Computed values

[PBE+D3(BJ)] SnSeS [P1]: hole mass (harmonic mean over directions) = 0.648 m_e
[r²SCAN] WNbTe4, two-dimensional structure, biaxially strained in plane by -1%: work function = 4.93 eV
[GGA-PBE] Li2TiMoO6 [R3, rhombohedral], -1.5% (11-20) biaxial strain: hole mass (harmonic mean over directions) = 2.080 m_e, energy relative to the unstrained cell = 3.262 meV/atom, mean in-plane stress, positive in tension = -3.306 GPa
[LDA] Au2InAl3 [Fmm2]: density of states within about 0.2 eV of the Fermi level = 0.352 states/eV per atom
[GGA-PBE] B2 NbRu [Pm-3m, cubic]: density of states within about 0.2 eV of the Fermi level = 1.538 states/eV per atom, mean Fermi velocity = 3.437 10⁵ m/s
[LDA] Y6ScGaN8 [C2/m, monoclinic]: formation energy = -1.84 eV per atom
[GGA-PBE] TiTaCSi [P4/mmm, tetragonal]: density = 7.987 g/cm³, mean distance to the nearest neighbour = 2.341 Å, lattice constant a = 3.455 Å, lattice constant c = 4.683 Å, mean distance from the Ti site to its 6 nearest neighbours = 2.409 Å
[r²SCAN] GeSe2, sheet: ionization energy = 5.92 eV
[r²SCAN] Pt2Ni2GeSi3 [Pm], +1.5% uniaxial strain along [010]: calculated band gap = 0.00 eV
[r²SCAN] SrSe [Fm-3m, cubic], at the lattice parameters of SrTe: Poisson's ratio (Hill average) = 0.116, longitudinal speed of sound in a polycrystal = 3.297 km/s, transverse speed of sound in a polycrystal = 2.173 km/s, elastic Debye temperature = 211.0 K
[AM05] Zr5Al2C3 [R-3m, rhombohedral]: density of states within about 0.2 eV of the Fermi level = 0.308 states/eV per atom
[vdW-DF] TiNbCN [R3m]: formation energy = -1.24 eV per atom
[PET-OMat-S (machine-learned potential)] Cd5SSe4 [R3m, rhombohedral]: formation energy = -0.62 eV per atom
[PET-OMAD-S (machine-learned potential)] CsSnBrI2 perovskite [P4/mmm, tetragonal], +0.75% (001) biaxial strain: energy relative to the unstrained cell = 0.675 meV/atom, mean in-plane stress, positive in tension = 0.325 GPa
[r²SCAN+rVV10] H2NiO2 [P-3m1, trigonal], initial space group C2/m: elastic constant C44 = 41.35 GPa, largest spin moment on one atom = 1.686 μB, energy relative to the P-3m1 structure = -0.02 meV/atom, Poisson's ratio (Hill average) = 0.245; vs lab value: ordered moment = 2 μB (beta, brucite type, powder, for Ni, neutron diffraction)
[GGA-PBEsol] CuPt-type PtAg: lattice constant a = 2.779 Å, lattice constant c = 14.01 Å, density = 16.10 g/cm³, mean distance to the nearest neighbour = 2.779 Å